Simulation summary

When a (11-20)-oriented surface of ordered Cd0.2Zn0.8Se (space group R3m) (4.0 Å film) is calculated with SCAN, the electron affinity is 3.38 eV.
When a (001)-oriented surface of FeB (space group Cmcm) (4.4 Å film) is calculated with GGA-PBE, the magnetic moment is 0.77 μB per atom.
When rock-salt SrS is calculated with GGA-PBEsol, the volume is 26.7 Å³ per atom. Experimentally, it has a volume of 27.14 Å³/atom (diffraction).
We ran GGA-PBE on Mg2SnSiN4 (space group I-4) and found that its lattice constant a is 4.739 Å and its lattice constant c is 8.887 Å.
When a (001)-oriented surface of ZnAs (space group Pbca) (3.8 Å film) is calculated with rev-vdW-DF2, the ionization energy is 4.85 eV.
We ran GGA-PBEsol on L12 Cu3Pt and found that its formation energy is -0.13 eV per atom. Experiment gives it a formation enthalpy of -43.19 kJ/mol (powder, direct synthesis calorimetry).
We ran WC on a neutral N monovacancy (V_N) (next to 3 Hf and 3 Ti) in HfZrTiN3 (space group P3m1) (24-atom cell) and found that its density of states within about 0.4 eV of the Fermi level is 0.384 states/eV per atom.
We ran GLLB-SC on a 2D slab of ordered WSe0.5Te1.5 (space group C2/m) (1 layer) and found that its electron effective mass is 0.37 electron masses.